{"formula": "cubic Li3Sb", "case": "+2% (001) biaxial strain", "xc": "GW (G₀W₀@PBE)", "theoretical direct gap Eg,dir [eV]": 3.075, "experiment": "Li3Sb (Fm-3m): smallest direct gap 3.1 eV (film, optical)"}
{"formula": "chalcopyrite CuInSe2", "sg": "I-42d", "xc": "HSE06", "theoretical direct gap Eg,dir [eV]": 0.760, "experiment": "band gap 1.02 eV (chalcopyrite, approximate)"}
{"formula": "NaSnP", "sg": "R3m", "xc": "HSE06", "theoretical direct gap Eg,dir [eV]": 1.905, "directionally averaged hole effective mass (harmonic mean) [m₀]": 0.469}
{"formula": "half-Heusler TiCoSb", "sg": "F-43m", "case": "+1.5% (001) biaxial strain", "xc": "AM05", "theoretical direct gap Eg,dir [eV]": 1.747}
{"formula": "HfTiSi2S8", "sg": "I-4m2", "case": "-1.5% strain applied along the [100] axis", "xc": "rev-vdW-DF2", "theoretical direct gap Eg,dir [eV]": 1.150}
{"formula": "VRuBi", "sg": "F-43m", "xc": "r²SCAN", "theoretical direct gap Eg,dir [eV]": 1.141}
{"formula": "GeSi3C4", "sg": "P-4m2", "xc": "N12-SX", "theoretical direct gap Eg,dir [eV]": 2.272}
{"formula": "beta-cristobalite SiO2", "sg": "I-42d", "xc": "HSE06", "theoretical direct gap Eg,dir [eV]": 7.551, "experiment": "SiO2 (P42/mnm): optical gap 8.75 eV (single crystal, 290 K, optical absorption threshold)"}
{"formula": "Al2PAs", "sg": "P-4m2", "case": "(110) biaxial strain, ε∥ = -3%, ε⊥ = 0", "xc": "r²SCAN", "theoretical direct gap Eg,dir [eV]": 1.572}
{"formula": "TlSbF6", "sg": "R-3m", "xc": "HSE06", "theoretical direct gap Eg,dir [eV]": 5.792}
{"formula": "SrBi2O6", "sg": "P-31m", "xc": "HSE06", "theoretical direct gap Eg,dir [eV]": 3.009}
{"formula": "InGaZnO4", "sg": "R3m", "case": "-2% (11-20) biaxial strain", "xc": "optB88-vdW", "theoretical direct gap Eg,dir [eV]": 1.323, "experiment": "unstrained InGaZnO4 (R-3m): band gap 3.27 eV (powder, optical gap)"}
{"formula": "B3As2Sb", "sg": "I-4m2", "case": "-1% biaxial strain in the (001) plane", "xc": "DD-RSH-CAM", "theoretical direct gap Eg,dir [eV]": 1.564}
{"formula": "rock-salt InN", "case": "-2.4% (110) biaxial strain", "xc": "r²SCAN", "theoretical direct gap Eg,dir [eV]": 1.335, "experiment": "unstrained InN (P63mc): band gap 0.7 eV (approximate)"}
{"formula": "LiCuGa2Se4", "sg": "I-42m", "case": "-0.5% strain applied along the [100] axis", "xc": "DSH", "theoretical direct gap Eg,dir [eV]": 2.161}
{"formula": "Mg3CdO2S2", "sg": "C2", "case": "constrained to the Mg3ZnO2S2 lattice", "xc": "DSH", "theoretical direct gap Eg,dir [eV]": 4.116}
{"formula": "PtZnSi4N4", "sg": "P42/mcm", "xc": "HISS", "theoretical direct gap Eg,dir [eV]": 2.863, "directionally averaged hole effective mass (harmonic mean) [m₀]": 1.811, "C11 [GPa]": 42.88, "C12 [GPa]": 41.14, "C13 [GPa]": 50.33, "C33 [GPa]": 75.00}
{"formula": "Mo3WO12", "sg": "Cm", "case": "pressurized to 2 GPa", "xc": "GLLB-SC", "theoretical direct gap Eg,dir [eV]": 2.683}
{"formula": "half-Heusler ZrRuTe", "xc": "r²SCAN", "theoretical direct gap Eg,dir [eV]": 1.440}
{"formula": "Na2CuSbS4", "sg": "I-42m", "xc": "WC", "theoretical direct gap Eg,dir [eV]": 0.822}
{"formula": "MgHg5Se4Te2", "sg": "P3m1", "case": "+1% (0001) biaxial strain", "xc": "LC-ωPBE", "theoretical direct gap Eg,dir [eV]": 4.181, "E_strain [meV atom⁻¹]": 1.840, "average in-plane stress (tensile positive) [GPa]": 1.011}
{"formula": "rhombohedral LaGaO3", "sg": "R-3c", "case": "+1.2% (0001) biaxial strain", "xc": "PBEsol", "theoretical direct gap Eg,dir [eV]": 3.565, "experiment": "unstrained LaGaO3 (Pnma): band gap 4.4 eV"}
{"formula": "BaMg2AsSb", "sg": "P3m1", "xc": "HSE06", "theoretical direct gap Eg,dir [eV]": 1.573}
{"formula": "BiSF", "sg": "P3m1", "xc": "DD-r2SCANH+SOC", "theoretical direct gap Eg,dir [eV]": 1.789}
{"formula": "RbKPdBr4", "sg": "Pmmm", "case": "pressurized to 3 GPa", "xc": "r2SCANh", "theoretical direct gap Eg,dir [eV]": 2.157}
{"formula": "CdZn5SSe5", "sg": "Cm", "case": "+1.2% shear, axes [001] and [010]", "xc": "PBEsol", "theoretical direct gap Eg,dir [eV]": 1.147}
{"formula": "BaSr2TiSn2O9", "sg": "P3m1", "xc": "GW (G₀W₀@r2SCAN)", "theoretical direct gap Eg,dir [eV]": 5.237}
{"formula": "Ba2AuTlO4", "sg": "P4/mmm", "case": "constrained to the Ba2AuInO4 lattice", "xc": "HSE06", "remark": "doubtful", "theoretical direct gap Eg,dir [eV]": 2.066}
{"formula": "Ba2AuP", "sg": "R-3m", "xc": "LDA", "theoretical direct gap Eg,dir [eV]": 0.597}
{"formula": "Ca2PdO4", "sg": "Cmmm", "xc": "LDA", "theoretical direct gap Eg,dir [eV]": 1.321}
{"formula": "In3PSb2", "sg": "Imm2", "xc": "HSE06", "theoretical direct gap Eg,dir [eV]": 0.379}
{"formula": "PbZrO3", "sg": "R-3c", "case": "on the lattice of BaZrO3", "xc": "DD-r2SCANH", "theoretical direct gap Eg,dir [eV]": 4.306}